Simulation summary

At the hybrid DFT (HSE06) level, stannite Cu2CdSiTe4 (I-42m) (-1% uniaxial strain along [100]) shows a lattice constant c of 11.95 Å, a density of 5.727 g/cm³, a mean distance to the nearest neighbour of 2.589 Å, a shortest distance from Cu to its first shell of neighbours of 2.594 Å, a longest distance from Cu to its first shell of neighbours of 2.595 Å and a mean transverse strain of 0.375 %. In experiments on unstrained Cu2CdSiTe4 (stannite, I-42m), the density is 5.86 g/cm³ (300 K, X-ray). In experiments on unstrained Cu2CdSiTe4 (tetragonal, I-42m), c = 11.771 Å.
At the hybrid DFT (HSE06) level, Tl2BiOF5 (I4mm) (remark: doubtful: two programs disagree under PBEsol) shows a lattice constant c of 9.950 Å.
At the DFT (r2SCAN) level, C11b FeAl2 (remark: doubtful: two programs disagree under PBEsol) shows a lattice constant c of 8.473 Å. When it is measured, a = 3.031, c = 8.496 Å (powder XRD).
According to hybrid DFT (HSE06), Na2GeN2 (I4/mmm) (+1.5% biaxial strain in the (100) plane) has a lattice constant c of 12.68 Å, a density of 2.877 g/cm³, a mean distance to the nearest neighbour of 2.000 Å, a shortest distance from Ge to its first shell of neighbours of 1.687 Å, a longest distance from Ge to its first shell of neighbours of 1.687 Å and a strain normal to the (100) plane of -0.584 %.
At the DFT (r2SCAN) level, chalcopyrite beryllium silicon nitride (-1.5% biaxial strain in the (100) plane) shows a lattice constant c of 7.998 Å, a density of 3.303 g/cm³, a mean distance to the nearest neighbour of 1.739 Å, a shortest distance from Si to its first shell of neighbours of 1.733 Å, a longest distance from Si to its first shell of neighbours of 1.734 Å and a strain normal to the (100) plane of 1.165 %. In the lab, unstrained BeSiN2 (wurtzite, P63mc) shows a density of 3.24 g/cm³ (calculated from lattice parameters, X-ray).
At the DFT (r2SCAN) level, BaCuSn3 (I4mm) (+1% biaxial strain in the (100) plane) shows a lattice constant c of 11.12 Å, a density of 6.816 g/cm³, a mean distance to the nearest neighbour of 2.873 Å, a shortest distance from Ba to its first shell of neighbours of 3.635 Å, a longest distance from Ba to its first shell of neighbours of 3.913 Å and a strain normal to the (100) plane of -1.182 %.
At the DFT (PBEsol) level, TeS (P6_3mc) (remark: doubtful) shows a lattice constant c of 9.241 Å.
At the DFT (r2SCAN) level, zinc molybdate (P2_1/c) (remark: doubtful: the cell may not be fully relaxed) shows a lattice constant c of 11.81 Å and a density of 2.387 g/cm³. In the lab, ZnMoO4 (P-1) shows a density of 4.34 g/cm³.
According to DFT (r2SCAN), WPt2Cu (P4/mmm) (+1.5% biaxial strain in the (100) plane) has a lattice constant c of 7.551 Å, a density of 18.07 g/cm³, a mean distance to the nearest neighbour of 2.717 Å, a shortest distance from Cu to its first shell of neighbours of 2.706 Å, a longest distance from Cu to its first shell of neighbours of 2.821 Å and a strain normal to the (100) plane of -1.056 %.
According to DFT (r2SCAN), TlCuAgInCl6 (R3) (remark: doubtful: two programs disagree under PBEsol) has a lattice constant c of 21.68 Å.
According to DFT (r2SCAN), Cs2HgSnS4 (C2) (remark: doubtful: two programs disagree under PBEsol) has a lattice constant c of 7.453 Å.
At the hybrid DFT (HSE06) level, cesium hexachloroniobate(V) (R-3) shows a lattice constant c of 9.098 Å, a density of 2.789 g/cm³, a mean distance to the nearest neighbour of 2.525 Å, a shortest distance from Nb to its first shell of neighbours of 2.355 Å and a longest distance from Nb to its first shell of neighbours of 2.355 Å.
At the DFT (r2SCAN) level, Mn2PtGe (P4/mmm) (-1.2% uniaxial strain along [100]) shows a lattice constant c of 3.881 Å, a density of 10.55 g/cm³, a mean distance to the nearest neighbour of 2.744 Å, a shortest distance from Mn to its first shell of neighbours of 2.744 Å, a longest distance from Mn to its first shell of neighbours of 2.767 Å and a mean transverse strain of 0.445 %.
According to DFT (r2SCAN), Ag2MgHgF6 (R-3) (remark: doubtful: two programs disagree under PBEsol) has a lattice constant c of 13.49 Å.
At the hybrid DFT (HSE06) level, Mg2CuAlSe4 (I-42m) (-1.5% biaxial strain in the (100) plane) shows a lattice constant c of 11.32 Å, a density of 3.957 g/cm³, a mean distance to the nearest neighbour of 2.446 Å, a shortest distance from Se to its first shell of neighbours of 2.396 Å, a longest distance from Se to its first shell of neighbours of 2.553 Å and a strain normal to the (100) plane of 1.914 %.
At the hybrid DFT (HSE06) level, BaMnWO6 (P312) (+1% uniaxial strain along [11-20]) shows a lattice constant c of 5.726 Å, a density of 6.048 g/cm³, a mean distance to the nearest neighbour of 1.985 Å, a shortest distance from Ba to its first shell of neighbours of 2.691 Å, a longest distance from Ba to its first shell of neighbours of 2.698 Å and a mean transverse strain of -0.345 %.
At the DFT (r2SCAN) level, MgSc3Fe2 (P4/mmm) (remark: doubtful: two programs disagree under PBEsol) shows a lattice constant c of 10.77 Å.
At the r2SCAN+rVV10 level, In2GaF5 (I4mm) (+2% uniaxial strain along [110]) (remark: doubtful) shows a lattice constant c of 8.788 Å and a shortest distance from Ga to its first shell of neighbours of 1.791 Å.
According to DFT (PBEsol), Rb2InBiI6 (R-3) (-3.6% biaxial strain in the (11-20) plane) has a lattice constant c of 20.16 Å, a density of 4.669 g/cm³, a mean distance to the nearest neighbour of 3.180 Å, a shortest distance from Rb to its first shell of neighbours of 3.637 Å, a longest distance from Rb to its first shell of neighbours of 4.012 Å and a strain normal to the (11-20) plane of 3.687 %.
At the DFT (r2SCAN) level, Au2AsPO8 (C2) (+3.6% uniaxial strain along [010]) shows a lattice constant c of 7.748 Å and a density of 5.822 g/cm³.
At the hybrid DFT (HSE06) level, MgGeP2 (I-42d) (+1% biaxial strain in the (100) plane) shows a lattice constant c of 10.72 Å, a density of 2.964 g/cm³, a mean distance to the nearest neighbour of 2.390 Å, a shortest distance from P to its first shell of neighbours of 2.336 Å, a longest distance from P to its first shell of neighbours of 2.549 Å and a strain normal to the (100) plane of -0.985 %. Experiment gives unstrained MgGeP2 (sphalerite, F-43m) a density of 2.92 g/cm³ (298 K, X-ray).
At the DFT (r2SCAN) level, NbCr2C2 (R-3m) (+1.5% uniaxial strain along [1-100]) (remark: doubtful) shows a lattice constant c of 20.48 Å.
At the DFT (r2SCAN) level, Sc2CF2 (P-3m1) (remark: doubtful) shows a lattice constant c of 6.695 Å.
At the DFT (PBEsol) level, B2PAs (I-42d) (-0.8% biaxial strain in the (100) plane) shows a lattice constant c of 9.210 Å, a density of 4.271 g/cm³, a mean distance to the nearest neighbour of 1.979 Å, a shortest distance from As to its first shell of neighbours of 2.058 Å, a longest distance from As to its first shell of neighbours of 2.059 Å and a strain normal to the (100) plane of 0.398 %.